Simulation summary

Zr7Mo (P4/mmm) by HSE06 hybrid DFT → calculated band gap 0.00 eV
AgYBaSe3 (Cmcm), (001)-plane biaxial strain: -2% by r2SCAN meta-GGA → longest Ag bond length in the first coordination shell 2.619 Å, strain perpendicular to the (001) plane 1.153 %
C3H6N8 (P-1), at 0.5 gigapascals by rVV10 → average volume per atom 8.3 Å^3/atom; vs experiment: C3H6N8 (P-1) at ambient pressure: volume = 8.57 Å³/atom (150 K, diffraction)
Ag3Ni4W (I4/mmm) by r2SCAN meta-GGA → density of states within about 0.2 eV of the Fermi energy 0.568 states/eV per atom, arithmetic mean of the Voigt and Reuss shear moduli 64.96 GPa, Young's modulus (Voigt–Reuss–Hill average) 172.9 GPa, elastic stiffness coefficient c11 241.8 GPa, elastic stiffness coefficient c12 131.2 GPa, elastic stiffness coefficient c13 147.5 GPa
SnHgNa2SSe3 (Cm) by r2SCAN meta-GGA → formation energy per atom -0.74 eV per atom
InCu2AgNi2 (P3m1) by GGA-PBEsol → density of states within about 0.2 eV of the Fermi energy 0.490 states/eV per atom
Ni2Pt3Ti5Ge5 (C2), at 5 gigapascals by vdW-DF-cx → calculated minimum direct band gap 0.893 eV
CsNa2TaSe3S (Cm) by r2SCAN meta-GGA → formation energy per atom -1.29 eV per atom
C2N2Se (Cmce), at 4 GPa by r2SCAN+D3(BJ) → average volume per atom 16.5 Å^3/atom; vs experiment: C2N2Se (Pbca) at ambient pressure: volume = 20.38 Å³/atom (diffraction)
H2Mn2O3 (P-3m1) by sX-LDA (remark: not the ground state; doubtful) → reciprocal of the direction-averaged inverse hole effective mass 1.294 m_e
Na4Si3Ge (Pmm2) by GGA-PBEsol → average volume per atom 23.6 Å^3/atom
AlB2-type YSi2, +2.25% shear deformation between [1-100] and [11-20] by rSCAN → density of states within about 0.2 eV of the Fermi energy 0.543 states/eV per atom, average electron speed at the Fermi level 7.383 10⁵ m/s
WMn2InB4 (Pmmm) by DFT-LDA (remark: doubtful) → average volume per atom 9.5 Å^3/atom
ScSbS (P4/nmm) by PET-OMat-S (machine-learned potential) → lowest optical phonon frequency at Γ (imaginary shown as negative) 51.59 1/cm
Ga2SiSe (I-42d) by HLE16 → average ε_∞ 9.680, photon energy at which the absorption coefficient reaches 10 μm⁻¹ 2.161 eV, reflectivity at 589 nm 35.59 %, refractive index at 589 nm 3.913, k at 589 nm 0.405, refractive index at 193 nm 1.352
As2SeOBr2 (Pm) by r2SCAN+rVV10 → electron effective mass 0.46 m_e
CaLiCl3 (Cmc2_1) by HSE06+D3 → calculated band gap 6.84 eV
Ag4HF3 (Pm-3m) by DFT-LDA → calculated band gap 0.64 eV
Ni7Ti (P-6m2) by r2SCAN meta-GGA → elastic stiffness coefficient c13 144.3 GPa, elastic stiffness coefficient c33 348.6 GPa, elastic stiffness coefficient c44 61.28 GPa, maximum local spin moment 0.715 μB, isotropic Poisson ratio (VRH) 0.342, polycrystalline longitudinal sound velocity 5.980 km s⁻¹
BiAuO2 (P6_3/mmc) by GGA-PBEsol → calculated band gap 0.36 eV
CrTi2HfN4 (R3m) by MACE-MPA-0 (machine-learned potential) → bulk modulus 248 GPa
Ag2MnSiS4 (I-42m), spins 120° spiral by HSE06 hybrid DFT → maximum local spin moment 4.254 μB, energy difference ΔE with respect to the FM-initialised solution -2.599 meV per Mn atom
Ga2MnSe4 (I-4), ε = +1% along [001], all other strain components zero by r2SCAN meta-GGA → total magnetic moment per atom 0.71 Bohr magnetons per atom
Sn4CuNi2 (R-3m) by HSE06 hybrid DFT → formation energy per atom -0.18 eV per atom